{"formula": "WC-type MoP", "case": "biaxially strained by +2% in the (10-10) plane", "xc": "vdW-DF-cx", "atomic volume [Å³/atom]": 14.6, "observed": "unstrained MoP (P-6m2): volume = 14.35 Å³/atom (diffraction)"}
{"formula": "WS₃ (tungsten sulfide)", "sg": "Pm-3m, #221", "xc": "PET-OMat-S (machine-learned potential)", "atomic volume [Å³/atom]": 25.7}
{"formula": "Mo3Cr3Sn2", "sg": "R32", "xc": "PET-OMat-S (machine-learned potential)", "atomic volume [Å³/atom]": 15.3}
{"formula": "ordered SnS₁.₅Se₀.₅", "sg": "Cm, #8", "case": "biaxially strained by -1.5% in the (100) plane", "xc": "MACE-MPA-0+D3(BJ) (machine-learned potential)", "atomic volume [Å³/atom]": 22.5}
{"formula": "hcp Sn", "xc": "SevenNet-0 (machine-learned potential)", "atomic volume [Å³/atom]": 28.0, "observed": "Sn (I41/amd): volume = 27.05 Å³/atom (diffraction)"}
{"formula": "In", "sg": "P6₃/mmc, #194", "xc": "DFT (PBE)", "atomic volume [Å³/atom]": 27.1, "observed": "In (I4/mmm): volume = 26.02 Å³/atom (diffraction)"}
{"formula": "ε-W₂C", "case": "biaxially strained by +1.2% in the (10-10) plane", "xc": "r2SCAN meta-GGA", "atomic volume [Å³/atom]": 12.7}
{"formula": "Hg2AsI", "sg": "P3m1", "xc": "DFT (PBE)", "atomic volume [Å³/atom]": 36.6}
{"formula": "InBN₂", "sg": "P-4m2, #115", "xc": "DFT (PBEsol)", "atomic volume [Å³/atom]": 9.9}
{"formula": "Li4CaN2", "sg": "I41/amd", "xc": "MACE-MPA-0 (machine-learned potential)", "atomic volume [Å³/atom]": 12.8}
{"formula": "Ni2STe", "sg": "R3m", "case": "-3.6% biaxial strain in the (0001) plane", "xc": "DFT-LDA", "atomic volume [Å³/atom]": 15.9}
{"formula": "PdPtGeSi", "sg": "Pm, #6", "case": "biaxially strained by -1% in the (001) plane", "xc": "PET-OMAD-S (machine-learned potential)", "atomic volume [Å³/atom]": 15.2}
{"formula": "ordered HgS₀.₆₂₅Se₀.₃₇₅", "sg": "P3m1, #156", "case": "+1.6% strain applied along the [0001] axis", "xc": "DFT (PBEsol)", "atomic volume [Å³/atom]": 27.0}
{"formula": "Cu", "sg": "Fm-3m", "xc": "EAM (force field)", "atomic volume [Å³/atom]": 11.8, "observed": "volume = 11.83 Å³/atom (diffraction)"}
{"formula": "w-InN", "case": "biaxially strained by +1% in the (10-10) plane", "xc": "DFT (PBEsol)", "atomic volume [Å³/atom]": 15.7, "observed": "unstrained InN (P63mc): volume = 15.39 Å³/atom (diffraction)"}
{"formula": "Sc2InN3", "sg": "C2/m", "case": "C2/m order with 50% unlike pairs", "xc": "DFT-LDA", "atomic volume [Å³/atom]": 11.4}